Computed values

Within AM05, WMoO6 (#160) (under an applied pressure of 6 GPa) is found to have a computed E_gap of 2.04 eV.
Within HSEsol+SOC, Ba2Bi2O5 (#46) (fixed Ba2In2O5 cell) is found to have a computed E_gap of 0.00 eV.
Li5Br4F (R-3m) was studied in HSE, where its computed E_gap equals 5.67 eV.
AgInCl3Br (#1) was studied in HISS+SOC, where its computed E_gap equals 4.42 eV.
Ta2CTe2 (#166) (fixed Ta2CSe2 cell) was studied in vdW-DF3-opt2, where its computed E_gap equals 0.00 eV.
When SiC (P63mc) is measured, the band gap is 3.3 eV (2H, 298 K, indirect, approximate). 2H-SiC (#186) was studied in DD-r²SCANH, where its computed E_gap equals 3.48 eV.
Within MS-PBEl, HfV2In4 (#139) is found to have a computed E_gap of 0.00 eV.
Within HSE, MgCdZn3S5 (#160) (+1% isotropic strain within the (0001) plane) is found to have a computed E_gap of 2.90 eV.
LuMgNO (#123) was studied in optB86b-vdW, where its computed E_gap equals 0.88 eV.
Ta2Nb2S7Se (#156) was studied in rVV10, where its computed E_gap equals 0.00 eV.
YPdAg4 (#160) was studied in HSE, where its computed E_gap equals 0.00 eV.
CsRbK4Te2H2 (#139) was studied in M08-SO, where its computed E_gap equals 4.73 eV.
TlHCl (I4/mmm) was studied in DD-r²SCANH, where its computed E_gap equals 5.69 eV.
When unstrained AgAlSe2 (I-42d) is measured, the band gap is 2.7 eV (powder, diffuse reflectance). AgAlSe2 (#156) (+1.5% uniaxial deformation along [1-100]) was studied in PBEsol+D3(BJ), where its computed E_gap equals 0.93 eV.
Mg4SeTe3 (#160) (-0.8% isotropic strain within the (0001) plane) was studied in optB88-vdW, where its computed E_gap equals 1.94 eV.
Within GGA-PBEsol, WVC2 (#157) (fixed WTiC2 cell) is found to have a computed E_gap of 0.00 eV.
Within DSH, NaYO2 (#194) (-1% uniaxial deformation along [11-20]) is found to have a computed E_gap of 7.23 eV.
Mg3Pt6CoNi2 (#12) was studied in AM05, where its computed E_gap equals 0.00 eV.
Within HSE, BaSr2La3N3O3 (Cm) is found to have a computed E_gap of 2.50 eV.
CaZnGa (#194) was studied in HSE, where its computed E_gap equals 0.00 eV.
Within DFT-LDA, 3R-LaCuO2 is found to have a computed E_gap of 2.45 eV.
CaAuO2 (#12) was studied in DD-RSH-CAM, where its computed E_gap equals 2.90 eV.
Within HSE, YSc2InN4 (#139) (+1% uniaxial deformation along [110]) is found to have a computed E_gap of 1.65 eV.
Within PBEsol+D3(BJ), Mg4STe3 (#8) is found to have a computed E_gap of 1.94 eV.